TiAl3-type Pd₃In (space group I4/mmm, tetragonal), gold-for-indium substitution, substituted fraction x = 1/8 / r2SCAN-L / DOS near EF (about ±0.4 eV): 0.694 states/eV per atom
Ba₂ThCu₂Se₅ (space group C2/m, monoclinic), (0 1 0) facet, 4.2-Å-thick slab / hybrid DFT (HSE06) / mean nearest-neighbour distance: 2.565 Å / film thickness (nucleus to nucleus): 3.095 Å / minimum interatomic distance: 2.349 Å
La₂Pd₆Zn (space group P3̄m1, trigonal), (101̄0) facet, 9.9-Å-thick slab / BEEF-vdW / computed electronic band gap: 0.0 eV
Nb3Te4 (space group P63/m) / DFT-PBEsol / average volume per atom: 25 Å³/atom; vs experiment: volume = 25.69 Å³/atom (diffraction)
In₆N₃PAs₂ (space group Cm, monoclinic), carbon-for-nitrogen substitution (site 2 of 3), substituted fraction x = 1/9 / r2SCAN+D3(BJ)-ATM / computed E_gap (HOMO-LUMO): 0.000 eV
GeSeTe (space group C2/m, monoclinic) / DFT (LDA) / computed electronic band gap: 0.0 eV
Hf3Ru2Ir (space group P4/mmm) / DFT-PBEsol / bulk modulus: 215 GPa
TiMnRuSn (space group F-43m), Ni substituting for Mn, 1 in 8 / DFT-PBEsol / lattice constant a: 6.145 Å / average of the 8 shortest interatomic distances from the doping site: 2.674 Å / relative change in mean atomic volume: -0.049 %
NiZnAs (space group F4̄3m, cubic), aluminum-for-zinc substitution, substituted fraction x = 1/8 / hybrid DFT (HSE06) / substitution energy: -0.9 eV
Hf₃TiCr₂Ir₂ (space group I4mm, tetragonal) / DFT (r2SCAN) (remark: doubtful) / Poisson's ratio (Hill): 0.301 / polycrystalline longitudinal sound velocity: 4.502 km s⁻¹ / aggregate shear-wave velocity VS: 2.403 km s⁻¹ / Debye temperature derived from elastic moduli: 314.5 K
VSiTe (space group P4/nmm, tetragonal), isolated sheet, number of layers: 3 / HSE06+D3(BJ) / E_vac − EF: 4.5 eV
Ta₃Nb₃AsP₅ (space group P1, triclinic), titanium-for-tantalum substitution (next to 4 As and 2 P), substituted fraction x = 1/12 / DFT-PBEsol / lattice constant a: 3.332 Å / length of lattice vector b: 3.334 Å / unit-cell edge length c: 17.16 Å / average of the 6 shortest interatomic distances from the doping site: 2.519 Å / relative change in mean atomic volume: -0.123 %
MgNiSi (space group P4/nmm, tetragonal), (1 0 0) facet, 5.8-Å-thick slab / DFT-PBEsol / surface energy: 1.4 J/m^2
ScAuAg, (110) slab, about 7 Å thick, with cadmium in place of the outermost silver / AM05 / computed electronic band gap: 0.0 eV
YCo₂Si₂ (space group I4/mmm, tetragonal), (1 0 0) facet, 11.5-Å-thick slab / HISS (remark: doubtful: it includes the strain energy of another functional's geometry) / surface energy: 2.7 J/m^2
RhPdAs (space group P-62m), (10-10) surface, 11.1 Å film / DFT-PBEsol / E_vac − EF: 4.8 eV